Calculated properties

Task: estimate the r²SCAN+U result for VMnSm2O6 (P21/c, monoclinic).
Answer: formation enthalpy -3.13 eV atom⁻¹

Q: What does r²SCAN+U give for NbFeI6 (P-1, triclinic)?
A: The formation enthalpy is -0.44 eV atom⁻¹.

Q: What does r²SCAN+rVV10 give for CuRbTe4 (P212121, orthorhombic)?
A: The formation enthalpy is -0.40 eV atom⁻¹.

Task: estimate the r²SCAN+rVV10 result for MgCaP2Se6 (Pc, monoclinic).
Answer: formation enthalpy -0.85 eV atom⁻¹

Task: estimate the DFT (r2SCAN) result for strontium zirconium selenide (SrZrSe3) (Pnma, orthorhombic).
Answer: formation enthalpy -1.89 eV atom⁻¹

Q: What does DFT (r2SCAN) give for Cs2MgSnO4 (I-4)?
A: The formation enthalpy is -1.99 eV atom⁻¹.

Task: estimate the DFT (r2SCAN) result for W2Cr2Sr3O12 (P-4m2, tetragonal).
Answer: formation enthalpy -2.78 eV atom⁻¹

Task: estimate the r²SCAN+rVV10 result for metaboric acid (HBO2) (P32, trigonal).
Answer: formation enthalpy -1.97 eV atom⁻¹
Experimentally, HBO2 (phase not stated) has a formation enthalpy of -794.25 kJ/mol, or -2.058 eV/atom (298.15 K).

Task: estimate the DFT (r2SCAN) result for sodium bismuth sulfide (NaBiS2) (R-3m, rhombohedral).
Answer: formation enthalpy -0.88 eV atom⁻¹

Q: What does DFT (r2SCAN) give for Co2Rb2O5 (Cccm, orthorhombic)?
A: The formation enthalpy is -1.31 eV atom⁻¹.

Task: estimate the DFT (r2SCAN) result for ScYNa2O4 (I-4m2, tetragonal).
Answer: formation enthalpy -3.03 eV atom⁻¹

Task: estimate the DFT-PBE result for CoSc2 (I4/mcm, tetragonal).
Answer: formation enthalpy -0.26 eV atom⁻¹
In experiments on CoSc2 (I4/mcm), the formation enthalpy is -80.2 kJ/mol, or -0.277 eV per atom (give or take 0.02, by direct synthesis calorimetry).

Q: What does DFT-PBE give for CuBeP (F-43m)?
A: The formation enthalpy is -0.12 eV atom⁻¹.

Task: estimate the DFT-PBE result for MnRbO2 (I-42d, tetragonal).
Answer: formation enthalpy -1.56 eV atom⁻¹

Task: estimate the r²SCAN+U result for RhFeF6 (R-3, rhombohedral).
Answer: formation enthalpy -2.21 eV atom⁻¹

Task: estimate the DFT (r2SCAN) result for CaPtCd2 (Cmcm).
Answer: formation enthalpy -0.63 eV atom⁻¹